Computed values

PBE gives the (110) surface of anatase TiO2 in I41/amd (6.7 Å film) a conduction band minimum below the vacuum level of 4.36 eV. Experimentally, TiO2 (anatase, I41/amd) has an electron affinity of 3.9 eV.
PBE gives ZrS<sub>2</sub>(001) in P2<sub>1</sub>/c, no. 14 (9.3 Å thick layer) a conduction band minimum below the vacuum level of 4.36 eV.
PBE gives SnCd<sub>2</sub>Te<sub>3</sub>(100) in I4/mmm, no. 139 (4.4 Å thick layer) a conduction band minimum below the vacuum level of 4.05 eV.
r2SCAN gives the (100) surface of α-PbO2 in Pbcn (10.1 Å film) a conduction band minimum below the vacuum level of 7.59 eV.
PBEsol gives ordered GeS<sub>0.5</sub>Te<sub>0.5</sub>(010) in Cm, no. 8 (6.0 Å thick layer) a conduction band minimum below the vacuum level of 4.23 eV.
r2SCAN predicts that ordered In<sub>0.5</sub>Al<sub>0.5</sub>BSb<sub>2</sub>(010) in Cm, no. 8 (6.1 Å thick layer) has a conduction band minimum below the vacuum level of 3.90 eV.
PBE gives AgPS<sub>3</sub>(110) in C2/m, no. 12 (22.6 Å thick layer) a conduction band minimum below the vacuum level of 4.32 eV.
rev-vdW-DF2 gives a sheet of Pd2TeSe3 in P21 (2 layers) (remark: doubtful) a conduction band minimum below the vacuum level of 4.42 eV.
r2SCAN predicts that a (110) film of SrCaPBr (about 9 Å thick (on the ordered crystal's own axes)) has a conduction band minimum below the vacuum level of 2.51 eV.
LDA predicts that Al<sub>3</sub>PAs<sub>2</sub>(100) in I-4m2, no. 119 (3.9 Å thick layer) has a conduction band minimum below the vacuum level of 3.98 eV.
PBEsol predicts that a sheet of Sb3Ga3Se6TeS2 (remark: doubtful) has a conduction band minimum below the vacuum level of 4.55 eV.
PW91 gives HfO<sub>2</sub>(100) in P4<sub>2</sub>/nmc, no. 137 (7.2 Å thick layer) a conduction band minimum below the vacuum level of 2.07 eV. As measured, HfO2 (phase not stated) has an electron affinity of 2.5 eV.
LDA gives ordered Ga<sub>0.5</sub>Al<sub>0.5</sub>As(11-20) in P3m1, no. 156 (8.0 Å thick layer) a conduction band minimum below the vacuum level of 3.98 eV.
PBEsol predicts that In<sub>2</sub>NAs(11-20) in P3m1, no. 156 (3.9 Å thick layer) has a conduction band minimum below the vacuum level of 3.77 eV.
LDA predicts that the (100) surface of Zn3S2Se in Imm2 (5.7 Å film) has a conduction band minimum below the vacuum level of 3.98 eV.
PBE gives the (11-20) surface of CaHfO2F2 in R3m (7.3 Å film) a conduction band minimum below the vacuum level of 1.14 eV.
HSE06@PBE gives BaCdSbF(100) in P4/nmm, no. 129 (9.3 Å thick layer) a conduction band minimum below the vacuum level of 2.19 eV.
PBE+D3 predicts that a 2D sheet of BiSbSe<sub>3</sub> in R3m, no. 160 (2-layer) (remark: doubtful) has a conduction band minimum below the vacuum level of 4.95 eV.
PBEsol+D3(BJ) predicts that Cd<sub>2</sub>AsCl(11-20) in P3m1, no. 156 (6.7 Å thick layer) has a conduction band minimum below the vacuum level of 4.25 eV.
HSE06@PBE gives corundum-type In<sub>2</sub>O<sub>3</sub>(0001) (9.8 Å thick layer) a conduction band minimum below the vacuum level of 4.85 eV. Experiment gives In2O3 (Ia-3) an electron affinity of 4.5 eV.
PBE predicts that a 2D sheet of Bi<sub>2</sub>Sb<sub>4</sub>Te<sub>6</sub>Se<sub>3</sub> has a conduction band minimum below the vacuum level of 4.58 eV.
r2SCAN+D3(BJ) predicts that a 2D sheet of SnO<sub>2</sub> in P6<sub>3</sub>mc, no. 186 (1 monolayer) has a conduction band minimum below the vacuum level of 5.34 eV. In the lab, SnO2 (P42/mnm) shows an electron affinity of 4.8 eV.
PBE predicts that the neutral molybdenum vacancy (VMo) in a sheet of MoS<sub>2</sub> (+1.5% in-plane biaxial strain, 36-atom supercell) has a conduction band minimum below the vacuum level of 5.55 eV.
rSCAN gives a 2D sheet of PbGeSe<sub>2</sub> (remark: doubtful) a conduction band minimum below the vacuum level of 3.81 eV.
r2SCAN+rVV10 gives a (11-20)-oriented surface of Zn2AsBr in R3m (4.0 Å thick film) a conduction band minimum below the vacuum level of 3.18 eV.
PBE gives a 2D sheet of Sn<sub>3</sub>PbO<sub>4</sub> (remark: doubtful) a conduction band minimum below the vacuum level of 2.67 eV.
HSE06@PBE gives B1 RbCl(001) (16.3 Å thick layer) a conduction band minimum below the vacuum level of 0.97 eV. In the lab, RbCl (Fm-3m) shows an electron affinity of 0.5 eV (film, photoelectric yield with synchrotron radiation).
PBEsol gives KAgO<sub>2</sub>(010) in P2<sub>1</sub>/c, no. 14 (3.7 Å thick layer) a conduction band minimum below the vacuum level of 2.60 eV.
LDA gives ordered Mg<sub>0.5</sub>Zn<sub>0.5</sub>O(11-20) in P3m1, no. 156 (4.9 Å thick layer) a conduction band minimum below the vacuum level of 3.91 eV.
rev-vdW-DF2 gives a 2D sheet of ordered In<sub>0.5</sub>Ga<sub>0.5</sub>S<sub>0.5</sub>Se<sub>0.5</sub> in R3m, no. 160 (3-layer) (remark: doubtful) a conduction band minimum below the vacuum level of 4.48 eV.
PBE predicts that a 2D sheet of HfSSe has a conduction band minimum below the vacuum level of 5.13 eV.
LDA gives a 2D sheet of SbVC<sub>2</sub> in R3m, no. 160 (3-layer) (remark: doubtful) a conduction band minimum below the vacuum level of 5.83 eV.